Simulation summary

DFT-r2SCAN gives rhombohedral Re₄AsP₃ [#146] a computed smallest direct band-gap energy Eg,dir of 1.22 eV.

DFT-HSE06 gives LBO (LiB₃O₅) [#33] a mean atomic volume of 9 Å^3/atom. Measurements on it find a volume of 9.11 Å³/atom (198 K, diffraction).

DFT-PBE predicts that tetragonal Dy₂MgSi₂ [#127] has a D_calc of 6.22 g/cm^3, an energy relative to competing phases of -48 meV per atom and a DOS at EF of 0.33 per eV per atom.

r2SCAN+rVV10 gives cubic VOsSb [#216] a D_calc of 11.01 g/cm^3 and an E_coh per atom of 5.60 eV/atom.

DFT-r2SCAN gives CdSO3 [P21/c] a computed smallest direct band-gap energy Eg,dir of 4.22 eV.

r2SCAN+rVV10 predicts that tetragonal K₂NaInBi₂ [#115] has a D_calc of 5.09 g/cm^3, an energy relative to competing phases of 9 meV per atom, an E_coh per atom of 2.29 eV/atom and a DOS at EF of 0.03 per eV per atom.

a learned potential, which relaxed it where DFT didn't predicts that monoclinic KTlHg₃Se₄ [#12] has a MLIP-optimized volume of 28.02 Å^3/atom, a formation energy (MLIP relaxation, no DFT) of -0.492 eV/atom and a MLIP hull distance at the MLIP-optimized geometry of 21 meV per atom.

r2SCAN+rVV10 gives Ba2CuO2Br2 [P21/m] a mean atomic volume of 27 Å^3/atom.

DFT-r2SCAN gives cubic Cs₂NaIrF₆ [#225] a mean atomic volume of 17 Å^3/atom.

DFT-HSE06 gives cubic perovskite KMgH₃ a computed smallest direct band-gap energy Eg,dir of 5.82 eV and a D_calc of 1.72 g/cm^3.

r2SCAN+U+rVV10 predicts that orthorhombic TlMnCl₃ [#62] has a mean atomic volume of 25 Å^3/atom.

DFT-r2SCAN gives tetragonal EuIrZn₂Sb [#107] a compression modulus of 77 GPa.

DFT-r2SCAN gives Zr3Co4NiB2 [P4/mbm] a D_calc of 7.77 g/cm^3, an energy relative to competing phases of 79 meV per atom, an E_coh per atom of 5.73 eV/atom and a DOS at EF of 0.48 per eV per atom.

DFT-r2SCAN predicts that trigonal GaAlGe₂Te₂ [#164] has a magnetic moment per atom of 0.0 μ_B/atom.

DFT-r2SCAN predicts that tetragonal Ti₂TcAl [#123] has a mean atomic volume of 15 Å^3/atom.

r2SCAN+rVV10 gives monoclinic SrPbP₂S₆ [#4] a D_calc of 3.89 g/cm^3, an energy relative to competing phases of 1 meV per atom and an E_coh per atom of 4.01 eV/atom.